Task: estimate the LDA (VWN) result for rock-salt SnTe in Fm-3m (+1.5% biaxial strain in the (0001) plane).
Answer: calculated band gap 0.00 eV
When unstrained SnTe (rock-salt, Fm-3m) is measured, the band gap is 0.3 eV (0 K, direct).

Q: What does GW (G0W0 from LDA) give for RbNaHI in P4mm (+2% uniaxial strain along [001])?
A: The calculated band gap is 5.31 eV.

Q: What does PBE give for Si₂As₃PO₁₄ in P1 ((001) plane strained biaxially by +2%)?
A: The calculated band gap is 2.57 eV.

Q: What does HSE06 give for BaZnOS in Cmcm (-3% [100] uniaxial strain, lateral dimensions fixed)?
A: The calculated band gap is 3.41 eV.
In experiments on unstrained BaZnOS (Cmcm), the band gap is 3.9 eV (powder, diffuse reflectance).

Task: estimate the PW91 result for Ba₂SnPbO₆ in Fm3̄m ((001) plane strained biaxially by +1%).
Answer: calculated band gap 0.00 eV

Q: What does PBEsol give for SiGe in P63mc (-3% biaxial strain in the (11-20) plane)?
A: The calculated band gap is 0.00 eV.
Experimentally, Si0.5Ge0.5 (alloy, amorphous) has an optical gap of 1.43 eV (film, hydrogenated a-Si,Ge:H, about 50 at.% Ge, magnetron sputtered, Tauc plot).

Task: estimate the PBEsol result for YSc2AlN4 in C2 (+1.5% biaxial strain in the (100) plane).
Answer: calculated band gap 0.25 eV

Q: What does GW (G0W0 from PBE) give for SnSiC₂ in P4̄m2 ((110) plane strained biaxially by +1.5%)?
A: The calculated band gap is 1.44 eV.

Q: What does PBE give for V₃C₂ in Pnma?
A: The calculated band gap is 0.00 eV.

Task: estimate the PBE result for an atomically thin sheet of SnBiSbTe₄ (+3% in-plane uniaxial strain perpendicular to the shortest lattice vector, other dimensions fixed).
Answer: calculated band gap 0.51 eV

Task: estimate the HSE06 result for hexagonal CrSi₂.
Answer: calculated band gap 1.23 eV
Measurements on CrSi2 (P6222) find a band gap of 0.3 eV (approximate value).

Q: What does PBEsol give for Nd2FeScO6 in P4/mmm (on the lattice of La2FeScO6)?
A: The calculated band gap is 0.00 eV.

Q: What does PBEsol give for Nb₂S₅ in Pmmn?
A: The calculated band gap is 0.00 eV.

Q: What does LDA give for GeSi₇ in Cm (starting from the P1 structure)?
A: The calculated band gap is 0.53 eV.

Q: What does PBE+D3(BJ) give for trigonal Te in P3221 (remark: doubtful: so small a gap may close between the k-points)?
A: The calculated band gap is 0.10 eV.
Measurements on it find a band gap of 0.33 eV.

Q: What does HSEsol give for SnS2 in Fd-3m?
A: The calculated band gap is 1.85 eV.
In experiments on SnS2 (P-3m1), the band gap is 2.1 eV (n-type).